Calculated properties

| compound | symmetry | system | method | remark | result | observed |
|---|---|---|---|---|---|---|
| AgCuS | Cmcm | - | DFT-HSE06 | - | V/N 19.2 Å³/atom | volume 18.00 Å³/atom (diffraction) |
| orthorhombic NbOsSi | Pnma | - | DFT-r2SCAN | - | V/N 14.9 Å³/atom | - |
| orthorhombic Ba₂Fe₆O₁₁ | Pnnm | Mg interstitial | DFT-r2SCAN | with one Fe atom pushed out of its site, may include the filling of a band | binding energy of a single interstitial Mg atom 1.46 eV; voltage on addition of one Mg atom 0.73 V | - |
| cubic Ni₂₇Si₂₆Ti | Pm-3m | - | DFT-r2SCAN | - | magnetic moment per atom 0.00 Bohr magnetons per atom | - |
| NaCeMo2O8 | I-4 | - | DFT-r2SCAN | - | calculated bandgap energy 0.67 eV | - |
| rhombohedral AsKMgO₄ | R-3 | - | DFT-r2SCAN | - | theoretical density 3.22 g/cm^3; decomposition energy (negative if stable) -50 meV/atom; cohesion energy 4.55 eV per atom | - |
| Sc2Ni2Sn | P4/mbm | - | DFT-r2SCAN | - | V/N 16.8 Å³/atom | volume 17.00 Å³/atom (diffraction) |
| pyrophanite (MnO₃Ti) | - | (0001)-oriented surface | DFT-r2SCAN | on (0001), O next to Mn, H to O | E_FS(H₂O dissociation, adjacent fragments, r²SCAN) -0.60 eV | - |
| YHf4N6 | C2/m | (10-1) surface | DFT-r2SCAN | - | surface formation energy 1.05 J/m2 | - |
| tetragonal HgMgSe₂ | I-42d | - | the study of doping limits (r2SCAN+rVV10, against HSE06's band edges) | - | E_F − E_V at the p-type doping limit 0.30 eV; n-type doping limit below the conduction band minimum -0.20 eV | - |
| hexagonal Cl₃I₃La₂ | P-6 | start: HSE06 | G0W0 from HSE06 (with r2SCAN's spin-orbit coupling added) | - | spin-orbit-corrected minimum direct gap from HSE06-based G₀W₀ 4.67 eV; E_g^dir − E_g (HSE06+G0W0, with SOC) 0.00 eV | - |
| hexagonal Ge₃LaV | P6₃/mmc | (21-30)-oriented surface | DFT-PBEsol | - | surface formation energy 1.29 J/m2 | - |